Simulation summary

Within PET-OMat-S (machine-learned potential), Sr substituting for Ca in CaPdBN (P4/nmm) (1 in 16) is found to have a substitutional energy of 0.3 eV.
Within PBEsol, clinocervantite (O2Sb) is found to have a volume of 13 Å³ per atom. In experiments on it, the volume is 12.66 Å³/atom (diffraction).
Within PBEsol, Se substituting for Sb in MgCuSb (Cmc21) (1 in 8) is found to have a substitutional energy of -0.1 eV.
A neutral Ni interstitial in PdNiIn4 (Fmmm) (24-atom cell, from the pure elements) was studied in PET-OMat-S (machine-learned potential), where its formation energy E_f equals 0.1 eV.
Within HSE12s, the (001) surface of SrMg4Ag2 (P42/mnm) (11.4 Å film) (remark: doubtful) is found to have a N(E) within ~0.2 eV of E_F of 0.382 states/eV per atom.
Within MS-PBEl, the (101) surface of Zr4VN4 (I4/m) (7.6 Å film) is found to have an E_vac − E_F of 3.0 eV.
Within rVV10, P at the Se position (site 1 of 2) in NbS3SeW (#156) (doped with 12.5% phosphorus) is found to have a N(E) within ~0.4 eV of E_F of 0.492 states/eV per atom.
A neutral Ge monovacancy (site 2 of 3) in Ge3Si5Sn4 (#25) (vs. pure elements, 24 atoms/cell) was studied in HSE06 (remark: doubtful: it includes the strain energy of another functional's geometry), where its formation energy E_f equals 1.7 eV.
A 2D form of Br6CuPd (#12) (2 layers thick) was studied in r2SCAN+D3(BJ), where its cleaving energy equals 0.3 J/m2.
Sc at the Gd position (18-fold site) in As7Gd2Ni12 (#174) (1-in-4 replacement) was studied in PBEsol, where its N(E) within ~0.4 eV of E_F equals 0.611 states/eV per atom, its electron spin polarization in an energy window around E_F equals -5.87 %, its net spin magnetisation per cell equals 21.17 Bohr magnetons and its largest local magnetic moment (spin contribution) equals 6.968 Bohr magnetons.
A 2D form of ordered HfS1.25Se0.25Te0.5 (#6) (2 layers thick) was studied in HSE06+D3 (remark: doubtful), where its IP equals 5.3 eV.
Within HSE03, the (101) surface of Zr4CoPt (P4/mcc) (4.1 Å film) is found to have an E_vac − E_F of 3.5 eV.
Within PBEsol, Co5Ge3 (#65) is found to have a N(E) within ~0.4 eV of E_F of 0.853 states/eV per atom, an electron spin polarization in an energy window around E_F of -9.54 % and a largest local magnetic moment (spin contribution) of 0.422 Bohr magnetons.
a (001)-oriented CaO2Zn surface (#62) (10.7 Å thick film) was studied in HSE06, where its mean distance to the closest neighbouring atom equals 2.002 angstrom, its film thickness measured between the outermost atomic centers equals 9.941 angstrom and its shortest nearest-neighbor distance equals 1.855 angstrom.
a (010)-oriented La2NiO6Pt surface (#14) (11.3 Å thick film) was studied in HSE06, where its magnetic moment equals 0.1 μB per atom.
Within vdW-DF, ordered Hf0.75Zr0.25Se0.25Te1.75 (#8) (remark: doubtful: it includes the strain energy of another functional's geometry) is found to have a formation energy per atom of -0.9 eV atom⁻¹.
The (110) surface of Sr2GeO4 (P21/m) (7.9 Å film) was studied in HSE06, where its EA equals 1.1 eV.
Within LDA, a (10-11)-oriented Ga2Ru2V3 surface (#166) (10.7 Å thick film) (remark: doubtful: it includes the strain energy of another functional's geometry) is found to have a specific surface energy of 3.1 J/m2.
Ti at the Zn position (site 2 of 2) in α-O8V2Zn3 (1-in-6 replacement) was studied in mBEEF, where its net spin magnetisation per cell equals 2 Bohr magnetons and its largest local magnetic moment (spin contribution) equals 0.880 Bohr magnetons.
Within GW (G0W0@r2SCAN), the (100) surface of SrAgTeF (P4/nmm) (6.4 Å film) is found to have a calculated electronic band gap of 2.1 eV.
Within r2SCAN, neutral S on the Nb site (site 1 of 2) in InNb6S8 (#143) (30-atom simulation cell) is found to have a N(E) within ~0.4 eV of E_F of 0.307 states/eV per atom.
Within MACE-MPA-0 (machine-learned potential), a (11-20)-oriented Co2Fe2Mn3 surface (#166) (3.6 Å thick film) is found to have a specific surface energy of 2.4 J/m2.
Within PET-OMat-S (machine-learned potential), Cs at the Ba position in BaIrRhSn2 (#119) (1-in-5 replacement) is found to have a substitutional energy of 2.0 eV.
Within PBEsol, a (110)-oriented Al4Ni5Zr surface (#123) (4.1 Å thick film) (remark: doubtful) is found to have a N(E) within ~0.2 eV of E_F of 0.646 states/eV per atom.
Within r2SCAN, CuPtZn3 (#15) is found to have an a-axis lattice constant of 4.573 angstrom, a cell parameter along the b axis of 13.55 angstrom, a length of lattice vector c of 4.561 angstrom, a volumetric mass density of 11.20 g cm⁻³, a mean distance to the closest neighbouring atom of 2.643 angstrom and a cell angle beta (conventional cell) of 107.3 °.
Within SOGGA, CuRh5 (#123) is found to have a N(E) within ~0.2 eV of E_F of 1.333 states/eV per atom.
Ti at the In position (site 1 of 4) in Al3As6In4P (#160) (1-in-12 replacement) was studied in PBEsol (remark: doubtful: it relaxed to a cell whose proportions differ from the given one's by over 8%), where its net spin magnetisation per cell equals 0.993 Bohr magnetons and its largest local magnetic moment (spin contribution) equals 0.695 Bohr magnetons.
Hf4IrMn3 (#47) was studied in PBEsol+DMFT, where its maximum long-time d-shell magnetic moment in the paramagnetic phase equals 0.540 Bohr magnetons, its largest instantaneous d-electron local moment equals 1.925 Bohr magnetons and its m*/m_band equals 1.446.
In3Ir (#63) was studied in PBEsol, where its lowest optical phonon frequency at Γ (imaginary shown as negative) equals 56.97 cm-1.
Within rev-vdW-DF2, In5Ga3Te2Se4S2 (Pm) is found to have a volume of 29 Å³ per atom.
Within PBEsol, Li2H2Zn2C2SeO7 (Cm) (far pair) is found to have a defect pairing energy (negative when pairing is favourable) of -0.322 eV.
In at the Al position (5-fold site) in Al2CoCu3Ti2 (#6) (doped with 12.5% indium) was studied in PBEsol, where its N(E) within ~0.4 eV of E_F equals 0.690 states/eV per atom.